Simulation summary

| crystal | space group | system | functional | remark | result | expt. |
|---|---|---|---|---|---|---|
| Pd₄NiCu₃ | P4/mmm, No. 123 | - | SevenNet-0 (machine-learned potential) | doubtful: it relaxed to a cell whose proportions differ from the given one's by over 8% | ΔEf -0.08 eV atom⁻¹ | - |
| TaTiCo₆ | I4mm, No. 107 | SL with (m, n) = (1, 1) | DFT (PBEsol) | - | atomic volume 11.5 Å3/atom | - |
| Fe₂Co₄AlGa | P4/mmm, No. 123 | SL with (m, n) = (1, 1) | hybrid DFT (HSE06) | - | net spin moment 1.32 μ_B/atom | - |
| KBrF | I4/mmm, No. 139 | - | DFT (r2SCAN) | - | ΔEf -2.04 eV atom⁻¹ | - |
| LaRhPdBiAs | P4/nmm, No. 129 | - | MACE-MPA-0 (machine-learned potential) | - | K0 89 GPa | - |
| MoAsP | Pmc2₁, No. 26 | SL with (m, n) = (1, 1) | PET-OMAD-S (machine-learned potential) | - | atomic volume 15.5 Å3/atom | - |
| BaSrO₄ | P1̄, No. 2 | SL with (m, n) = (2, 2) | rSCAN | doubtful: it includes the strain energy of another functional's geometry | ΔEf -2.05 eV atom⁻¹ | - |
| Zr2Ir4SnSi | Amm2 | 1 + 1 superlattice | PET-OMAD-S (machine-learned potential) | - | atomic volume 16.5 Å3/atom | - |
| LiTlBr₂Cl₂ | Cm, No. 8 | SL with (m, n) = (1, 1) | rev-vdW-DF2 | - | atomic volume 26.2 Å3/atom | - |
| Rb₂ZrI₆ | Fm3̄m, No. 225 | - | DFT (PBEsol) | doubtful | electron effective mass m* 0.91 m_0 | - |
| tin antimonide | Pmna, No. 53 | SL with (m, n) = (4, 4) | PET-OMAD-S (machine-learned potential) | - | atomic volume 27.5 Å3/atom | SnSb (Fm-3m): volume 28.79 Å³/atom (diffraction) |
| Rh₃Fe | P6₃/mmc, No. 194 | - | TM | doubtful: it includes the strain energy of another functional's geometry | ΔEf -0.02 eV atom⁻¹ | - |
| CsRbMgCdSb₂ | Pmm2, No. 25 | SL with (m, n) = (1, 1) | LDA+SOC | - | calculated band gap Eg 0.00 eV | - |
| CaIrPtGe2 | P4/nmm | - | SevenNet-0 (machine-learned potential) | - | K0 116 GPa | - |
| Mg2Cd4S4TeSe | Cm | - | PET-OMat-S (machine-learned potential) | - | ΔEf -0.82 eV atom⁻¹ | - |
| Nb₃V₃Ru₂ | C2/m, No. 12 | SL with (m, n) = (2, 2) | DFT (r2SCAN) | - | atomic volume 15.0 Å3/atom | - |
| HoCsSe₂ | R3̄m, No. 166 | - | DFT (PBEsol) | - | max. atomic spin moment ms 3.788 Bohr magnetons | - |
| CoNiSi₂ | Pmn2₁, No. 31 | SL with (m, n) = (2, 2) | DFT (PBEsol) | - | calculated band gap Eg 0.00 eV | - |
| Ta₂Mo₂CoIrRh₂ | Pmmm, No. 47 | SL with (m, n) = (1, 1) | DFT (r2SCAN) | - | mean nearest-neighbour (NN) distance of cobalt for a coordination number of 12 2.730 Å | - |
| TaRh2Ni | Amm2 | - | DFT (r2SCAN) | doubtful: the average over energy may be far from the value at the Fermi level itself, and can even change the other way | density of states N(E) averaged over approximately EF ± 0.4 eV 0.685 states/eV per atom | - |
| Cs2Zn2AsP | P-3m1 | 2 + 2 superlattice | DFT (PBEsol) | - | polycrystalline shear modulus in the Voigt-Reuss-Hill approximation 23.81 GPa; Young's modulus (Voigt–Reuss–Hill average) 58.41 GPa; Poisson's ratio (Voigt–Reuss–Hill average) 0.227; polycrystalline longitudinal sound velocity 3.727 km/s; transverse elastic wave velocity in the polycrystal 2.216 km/s; ΘD (elastic) 238.6 K | - |
| BaGaSb | P3m1 | - | SevenNet-0+D3(BJ) (machine-learned potential) | doubtful: it relaxed to a cell whose proportions differ from the given one's by over 8% | K0 34 GPa | - |
| Ti3In | Pmmn | - | DFT (r2SCAN) | - | density of states N(E) averaged over approximately EF ± 0.4 eV 0.977 states/eV per atom | - |
| Nb₂Pd₃Pt₃ | Pmmn, No. 59 | SL with (m, n) = (2, 2) | DFT (r2SCAN) | - | mean nearest-neighbour (NN) distance of platinum for a coordination number of 12 2.800 Å | - |